At the r2SCAN level, a slab model of the (010) surface of ordered NiGe0.5Si0.5 (around 12 Å in thickness, indices relative to the ordered structure's axes, outermost Ge exchanged for Ti) shows a net magnetic moment of 0.12 μB/atom.

According to r2SCAN, C substituting for N (site 1 of 6) in HfZrN2 (Pm) (1 in 12) has a lattice constant a of 5.595 Å, a lattice constant b of 3.227 Å, a lattice constant c of 7.912 Å, a mean distance from the doped site to its 6 nearest neighbours of 2.268 Å and a change in volume per atom of 0.642 %.

At the MACE-MPA-0 (machine-learned potential) level, As incorporated on the Se sublattice (AsSe) (site 1 of 2) in Mo2SSe2Te (P3m1, trigonal) (1/8 substitution) (remark: doubtful: it includes the strain energy of another functional's geometry) shows a substitution energy of 1.50 eV.

According to r2SCAN, Ti2PtPdSi2 (Pmn21) has a formation energy of -0.98 eV/atom.

Experimentally, CdTe (F-43m) has an ionisation energy of 5.7 eV. According to r2SCAN, hexagonal cadmium telluride(11-20) (slab thickness = 11.5 Å) has an ionization energy of 5.63 eV.

At the PBEsol level, AlGaInSb3(010) (Cm, monoclinic) (slab thickness = 19.9 Å) shows a mean distance to the nearest neighbour of 2.676 Å, a distance between the film's outermost nuclei of 18.33 Å and a shortest distance between two atoms of 2.634 Å.

As measured, MgSiN2 (Pna21) has a band gap of 5.6 eV (wurtzite-type superstructure, orthorhombic, powder, X-ray absorption and emission spectroscopy). At the HSE06@PBE level, β-NaFeO2-type magnesium silicon nitride shows a theoretical widest gap near the Fermi level of 5.558 eV and a theoretical gap between filled and empty levels of 5.558 eV.

According to PBEsol, a (001) film of TaNiB2 (about 8 Å thick, with Pt for the outermost Ni) has a theoretical band gap of 0.00 eV.

According to PBE+D3(BJ), an isolated sheet of Bi2Sb4Se2Te7 (C2/m, monoclinic) (1 monolayer) has a formation energy of -0.11 eV/atom.

According to PBEsol, a neutral N self-interstitial (N_i) in NRe2 (P6_3/mmc, hexagonal) (supercell of 24 atoms, under nitrogen-rich conditions) has a formation energy of 2.59 eV.

According to PBEsol, In incorporated on the Mo sublattice (InMo) (site 1 of 3) in MoN2Ti (P-6, hexagonal) (1/9 substitution) has a substitution energy of 3.60 eV.

At the PBE level, a slab model of the (11-20) surface of C2TiW (~8 Å thick ({110} of the parent cubic lattice)) shows a work function of 3.92 eV.

At the PBEsol level, the (11-20) surface of wurtzite BeTe (P63mc) (8.0 Å film) shows an ionization energy of 5.58 eV.

According to LDA, Sc3AlIn2N6 (C2/m) has a volume of 10.9 Å³/atom.

At the rev-vdW-DF2 level, Nb substituting for Ta (next to 6 Te) in TaSTe (P-6m2) (25% Nb) (remark: doubtful) shows a density of states within about 0.4 eV of the Fermi level of 0.823 states/eV per atom.

Measurements on undoped AlBBaF2O3 (P-62c) find an optical gap of 7.52 eV (UV absorption edge). At the HSE06 level, La incorporated on the Ba sublattice (LaBa) in AlBBaF2O3 (P-62c, hexagonal) (1/6 substitution) shows a theoretical widest gap near the Fermi level of 7.790 eV, a theoretical gap between filled and empty levels of 0.000 eV, a net spin moment of the cell of 1 μB and a largest spin moment on one atom of 0.632 μB.

At the PBEsol level, ordered Cd0.5Zn0.5S(11-20) (P3m1, trigonal) (slab thickness = 3.9 Å) shows an electron affinity of 3.57 eV.

At the PBE level, a neutral Pt-site vacancy (VPt) (site 2 of 3) in IrPt7 (Cmmm, orthorhombic) (supercell of 32 atoms, under platinum-rich conditions) (remark: doubtful: it includes the strain energy of another functional's geometry) shows a formation energy of 0.35 eV.

At the PET-MAD-S 1.6 (machine-learned potential) level, Al2As5GaIn2(11-20) (R3m, rhombohedral) (slab thickness = 6.2 Å) shows a surface energy of 0.71 J/m2.

According to PBE, neutral antisite Nb on the Ta sublattice (NbTa) (5-fold site) in NbO5Ta (Pmm2, orthorhombic) (cell size N_atoms = 28) has a mean outward shift of the defect site's first shell of neighbours of -0.008 Å and a largest shift of a host atom of 0.013 Å.

At the PBE+D4 level, a neutral Al-site vacancy (VAl) (next to 6 Al, 1 Cd and 3 Cu) in Al8CdCu3 (Cmmm, orthorhombic) (supercell size: 24 atoms, reference: pure elements) (remark: doubtful: it includes the strain energy of another functional's geometry) shows a formation energy of 0.81 eV.

According to r²SCAN+rVV10, ε-Ag3Sn(100) (Pmmn, orthorhombic) (slab thickness = 9.6 Å) (remark: doubtful: it includes the strain energy of another functional's geometry) has a surface energy of 0.91 J/m2.

According to r2SCAN, an isolated sheet of Hf2Se6Zr has a mean in-plane Young's modulus of the sheet of 71.41 N/m.

According to PBE, a substitutional Ru impurity (RuCo) in face-centered cubic cobalt (12.5% Ru substitution) has a lattice constant a of 3.572 Å and a mean distance from the doped site to its 12 nearest neighbours of 2.526 Å.

At the r2SCAN level, a neutral Zn-site vacancy (VZn) in Cd2S3Zn (Imm2, orthorhombic) (supercell size: 30 atoms, reference: pure elements) shows a formation energy of 4.74 eV.

According to PBE+D3(BJ), a sheet of YCl (R-3m) (2 layers) has a density of states within about 0.2 eV of the Fermi level of 1.593 states/eV per atom.

At the EAM (force field) level, the (001) surface of MgAg2 (Cmcm) (11.9 Å film) shows a surface energy of 0.73 J/m2.

At the PBEsol level, ordered Zn0.75Cd0.25Te (P6_3mc, hexagonal) shows a formation energy of -0.39 eV/atom.

At the PET-MAD-S 1.6 (machine-learned potential) level, a (110)-oriented surface of C (carbon) (Fd-3m, cubic) (8.8 Å slab, dangling bonds saturated with H) shows a surface energy relative to the bulk and H2 molecules of -0.722 J/m².

According to PBE, Ru2TaTi(110) (Fm-3m, cubic) (slab thickness = 4.4 Å) (remark: doubtful) has a density of states within about 0.2 eV of the Fermi level of 0.799 states/eV per atom.

According to PBE, Al incorporated on the Si sublattice (AlSi) (10-fold site) in Ge2Ni3PtSi2 (P4mm, tetragonal) (-1% equibiaxial strain parallel to (001), Al doping level 25%) has a density of states within about 0.4 eV of the Fermi level of 0.272 states/eV per atom.

At the GFN1-xTB (tight binding) level, a neutral Ge vacancy (site 1 of 2) in R8 Ge (R-3) (32-atom cell) shows a density of states within about 0.4 eV of the Fermi level of 0.309 states/eV per atom.